How well do first-principles methods describe LuIrGe (Pnma)?

Volume: calculated: r2SCAN 17.77 Å³/atom; r2SCAN+rVV10 17.57 Å³/atom; PBE 18.14 Å³/atom; PBEsol 17.45 Å³/atom | expt.: 17.65 Å³/atom (diffraction)